DFT results

1. ThO2 (space group Fm-3m): r2SCAN a-axis lattice constant 5.602 angstrom, mass per unit volume 9.977 g cm⁻³, average nearest-neighbor distance ⟨d_NN⟩ 2.426 angstrom; vs measured: a = 5.597 Å (cubic), density 9.7 g/cm³ (thorianite, natural mineral)
2. tetragonal Ba2MnNiO6 (space group P4/mmm), +1% strain applied along the [110] axis: PBE a-axis lattice constant 3.949 angstrom, c-axis lattice parameter 8.007 angstrom, mass per unit volume 6.441 g cm⁻³, average nearest-neighbor distance ⟨d_NN⟩ 2.115 angstrom, min. O–1NN distance 1.903 angstrom, largest O–ligand distance in the first coordination shell 1.974 angstrom
3. rhombohedral Bi2RuFeO6 (space group R3): PBEsol a-axis lattice constant 5.618 angstrom, c-axis lattice parameter 13.29 angstrom, mass per unit volume 9.200 g cm⁻³, average nearest-neighbor distance ⟨d_NN⟩ 2.069 angstrom, min. Fe–1NN distance 1.973 angstrom, largest Fe–ligand distance in the first coordination shell 2.103 angstrom
4. GeSiN2O (space group Cm), +1% uniaxial strain along [100]: PBEsol a-axis lattice constant 5.703 angstrom, b 9.119 angstrom, c-axis lattice parameter 5.004 angstrom, mass per unit volume 3.695 g cm⁻³, average nearest-neighbor distance ⟨d_NN⟩ 1.722 angstrom, min. N–1NN distance 1.724 angstrom
5. In4N3Cl3 (space group Cm): PBEsol a-axis lattice constant 14.39 angstrom, b 3.782 angstrom, c-axis lattice parameter 7.814 angstrom, mass per unit volume 4.900 g cm⁻³, average nearest-neighbor distance ⟨d_NN⟩ 2.214 angstrom, ∠(a, c) of the conventional cell 104.5 °
6. tetragonal TeMoO6 (space group P4/mmm): PBEsol a-axis lattice constant 3.797 angstrom, c-axis lattice parameter 7.587 angstrom, mass per unit volume 4.852 g cm⁻³, average nearest-neighbor distance ⟨d_NN⟩ 1.891 angstrom, min. Mo–1NN distance 1.879 angstrom, largest Mo–ligand distance in the first coordination shell 1.898 angstrom
7. rhombohedral Cd3Pr (space group R-3m): PBE a-axis lattice constant 5.199 angstrom, c-axis lattice parameter 12.81 angstrom, mass per unit volume 7.944 g cm⁻³, average nearest-neighbor distance ⟨d_NN⟩ 3.181 angstrom, min. Cd–1NN distance 3.180 angstrom, largest Cd–ligand distance in the first coordination shell 3.221 angstrom
8. orthorhombic WMoN2 (space group Imm2), +0.5% strain applied along the [100] axis: r2SCAN a-axis lattice constant 2.866 angstrom, b 11.43 angstrom, c-axis lattice parameter 4.946 angstrom, mass per unit volume 12.62 g cm⁻³, average nearest-neighbor distance ⟨d_NN⟩ 2.166 angstrom, min. Mo–1NN distance 2.167 angstrom
9. W (space group Im-3m): LDA a-axis lattice constant 3.143 angstrom, mass per unit volume 19.67 g cm⁻³, average nearest-neighbor distance ⟨d_NN⟩ 2.722 angstrom; vs measured: a = 3.16 Å (bcc, 298 K), density 19.35 g/cm³ (cubic, 293 K)
10. Ru5Pt (space group Pmmn), -0.75% biaxial strain in the (001) plane: r2SCAN a-axis lattice constant 2.704 angstrom, b 12.83 angstrom, c-axis lattice parameter 4.737 angstrom, mass per unit volume 14.15 g cm⁻³, average nearest-neighbor distance ⟨d_NN⟩ 2.618 angstrom, min. Ru–1NN distance 2.579 angstrom
11. orthorhombic GeSi3O8 (space group Cmmm), +3% equibiaxial strain in (010): PBE a-axis lattice constant 6.231 angstrom, b 6.053 angstrom, c-axis lattice parameter 5.659 angstrom, mass per unit volume 4.433 g cm⁻³, average nearest-neighbor distance ⟨d_NN⟩ 1.824 angstrom, min. Ge–1NN distance 1.913 angstrom
12. tetragonal HfZr2TiO8 (space group P-42m), +0.75% strain applied along the [001] axis: PBEsol a-axis lattice constant 5.036 angstrom, c-axis lattice parameter 5.072 angstrom, mass per unit volume 6.930 g cm⁻³, average nearest-neighbor distance ⟨d_NN⟩ 1.995 angstrom, min. Zr–1NN distance 2.093 angstrom, largest Zr–ligand distance in the first coordination shell 2.325 angstrom
13. trigonal TiO2 (titania) (space group P3221), +0.8% equibiaxial strain in (0001): PBE a-axis lattice constant 5.795 angstrom, c-axis lattice parameter 6.250 angstrom, mass per unit volume 2.188 g cm⁻³, average nearest-neighbor distance ⟨d_NN⟩ 1.821 angstrom, min. Ti–1NN distance 1.821 angstrom, largest Ti–ligand distance in the first coordination shell 1.822 angstrom; vs measured: unstrained TiO2 (rutile, P42/mnm): density 4.24 g/cm³ (specific gravity)
14. gamma-CuTi-type TiAg, +0.75% strain applied along the [001] axis: PBEsol a-axis lattice constant 2.868 angstrom, c-axis lattice parameter 8.099 angstrom, mass per unit volume 7.764 g cm⁻³, average nearest-neighbor distance ⟨d_NN⟩ 2.819 angstrom, min. Ti–1NN distance 2.770 angstrom, largest Ti–ligand distance in the first coordination shell 2.902 angstrom; vs measured: unstrained TiAg (P4/nmm): a = 2.903 Å
15. monoclinic TiSi2O6 (space group C2): PBEsol a-axis lattice constant 9.401 angstrom, b 4.967 angstrom, c-axis lattice parameter 5.689 angstrom, mass per unit volume 2.502 g cm⁻³, average nearest-neighbor distance ⟨d_NN⟩ 1.647 angstrom, ∠(a, c) of the conventional cell 91.36 °
16. tetragonal Y2PtZn (space group P4/mmm), +1% equibiaxial strain in (001): PBE a-axis lattice constant 3.589 angstrom, c-axis lattice parameter 6.953 angstrom, mass per unit volume 8.125 g cm⁻³, average nearest-neighbor distance ⟨d_NN⟩ 3.056 angstrom, min. Zn–1NN distance 3.118 angstrom, largest Zn–ligand distance in the first coordination shell 3.118 angstrom
17. monoclinic HfZrO4 (HZO) (space group Pc), +0.75% strain applied along the [001] axis: PBEsol a-axis lattice constant 5.106 angstrom, b 5.170 angstrom, c-axis lattice parameter 5.310 angstrom, mass per unit volume 8.023 g cm⁻³, average nearest-neighbor distance ⟨d_NN⟩ 2.073 angstrom, min. Hf–1NN distance 2.035 angstrom
18. monoclinic SnGeSi2O8 (space group Pm): PBE a-axis lattice constant 4.416 angstrom, b 2.893 angstrom, c-axis lattice parameter 8.985 angstrom, mass per unit volume 5.433 g cm⁻³, average nearest-neighbor distance ⟨d_NN⟩ 1.856 angstrom, ∠(a, c) of the conventional cell 90.15 °
19. orthorhombic HfZrW2P4 (space group Pmm2), -1.5% equibiaxial strain in (010): r2SCAN a-axis lattice constant 3.223 angstrom, b 3.445 angstrom, c-axis lattice parameter 11.44 angstrom, mass per unit volume 9.956 g cm⁻³, average nearest-neighbor distance ⟨d_NN⟩ 2.490 angstrom, min. W–1NN distance 2.424 angstrom
20. rhombohedral CdZnSe2 (space group R3m), +2% equibiaxial strain in (0001): LDA a-axis lattice constant 4.171 angstrom, c-axis lattice parameter 19.93 angstrom, mass per unit volume 5.571 g cm⁻³, average nearest-neighbor distance ⟨d_NN⟩ 2.479 angstrom, min. Cd–1NN distance 2.589 angstrom, largest Cd–ligand distance in the first coordination shell 2.605 angstrom
21. YScGa4N6 (space group Cm): PBE a-axis lattice constant 5.860 angstrom, b 10.18 angstrom, c-axis lattice parameter 5.272 angstrom, mass per unit volume 5.248 g cm⁻³, average nearest-neighbor distance ⟨d_NN⟩ 2.004 angstrom, ∠(a, c) of the conventional cell 90.14 °
22. rhombohedral CeO (cerium monoxide) (space group R3m), external pressure of 9 GPa: PBEsol (remark: not the ground state) a-axis lattice constant 3.738 angstrom, c-axis lattice parameter 17.96 angstrom, mass per unit volume 7.159 g cm⁻³, average nearest-neighbor distance ⟨d_NN⟩ 2.246 angstrom, min. Ce–1NN distance 2.191 angstrom, largest Ce–ligand distance in the first coordination shell 2.443 angstrom; vs measured: CeO (Fm-3m) at ambient pressure: density 7.9 g/cm³
23. 24R-silicon carbide (space group R3m), -0.75% equibiaxial strain in (0001): PBEsol a-axis lattice constant 3.058 angstrom, c-axis lattice parameter 60.54 angstrom, mass per unit volume 3.259 g cm⁻³, average nearest-neighbor distance ⟨d_NN⟩ 1.876 angstrom, min. Si–1NN distance 1.875 angstrom, largest Si–ligand distance in the first coordination shell 1.892 angstrom; vs measured: unstrained SiC (27R, R3m): a = 3.08, c = 68 Å; unstrained SiC (4-layer polytype, P63mc): density 3.18 g/cm³ (ceramic, sintered, mixed 4H/6H, powder with 0.38 wt% O)
24. Ca2In3As3 (space group P4mm): PBEsol a-axis lattice constant 4.425 angstrom, c-axis lattice parameter 9.427 angstrom, mass per unit volume 5.841 g cm⁻³, average nearest-neighbor distance ⟨d_NN⟩ 2.968 angstrom
25. PdTeSe (space group P3m1), -2% biaxial strain in the (11-20) plane: PBE+D3(BJ) a-axis lattice constant 3.873 angstrom, c-axis lattice parameter 14.28 angstrom, mass per unit volume 8.245 g cm⁻³, average nearest-neighbor distance ⟨d_NN⟩ 2.599 angstrom, min. Te–1NN distance 2.642 angstrom, largest Te–ligand distance in the first coordination shell 2.654 angstrom
26. cubic V6FeAu (space group Pm-3): PBEsol a-axis lattice constant 4.703 angstrom, mass per unit volume 8.915 g cm⁻³, average nearest-neighbor distance ⟨d_NN⟩ 2.344 angstrom, min. Fe–1NN distance 2.606 angstrom, largest Fe–ligand distance in the first coordination shell 2.606 angstrom
27. β-NaFeO2-type magnesium silicon nitride: PBE a-axis lattice constant 5.309 angstrom, b 6.495 angstrom, c-axis lattice parameter 5.027 angstrom, mass per unit volume 3.081 g cm⁻³, average nearest-neighbor distance ⟨d_NN⟩ 1.836 angstrom; vs measured: a = 5.271, b = 6.469, c = 4.984 Å (10 K, time-of-flight neutron powder diffraction, on the paper's own axes), density 3140 kg/m³, or 3.14 g/cm³ (ceramic, 300 K)
28. monoclinic BiNbTe4 (space group P21/m), external pressure of 2 GPa: r2SCAN+D3(BJ) a-axis lattice constant 6.686 angstrom, b 3.683 angstrom, c-axis lattice parameter 13.89 angstrom, mass per unit volume 7.887 g cm⁻³, average nearest-neighbor distance ⟨d_NN⟩ 2.856 angstrom, min. Te–1NN distance 2.754 angstrom
29. VSnSe4, ultrathin sheet: PBEsol a-axis lattice constant 3.464 angstrom, b 6.573 angstrom, average nearest-neighbor distance ⟨d_NN⟩ 2.521 angstrom, thickness t measured between outermost atomic centres 3.123 angstrom, min. Se–1NN distance 2.469 angstrom, largest Se–ligand distance in the first coordination shell 2.723 angstrom
30. orthorhombic Ni4Cu3Al11 (space group Amm2): PBE a-axis lattice constant 7.390 angstrom, b 8.479 angstrom, c-axis lattice parameter 8.216 angstrom
31. orthorhombic Hf2ZrTiO8 (space group Cmm2), -1% strain applied along the [100] axis: PBE a-axis lattice constant 6.731 angstrom, b 6.816 angstrom, c-axis lattice parameter 6.377 angstrom, mass per unit volume 7.083 g cm⁻³, average nearest-neighbor distance ⟨d_NN⟩ 2.027 angstrom, min. Hf–1NN distance 2.056 angstrom
32. orthorhombic LiSbO2 (space group Pmma): PBE a-axis lattice constant 4.214 angstrom, b 4.297 angstrom, c-axis lattice parameter 6.271 angstrom, mass per unit volume 4.700 g cm⁻³, average nearest-neighbor distance ⟨d_NN⟩ 2.042 angstrom, min. Sb–1NN distance 2.152 angstrom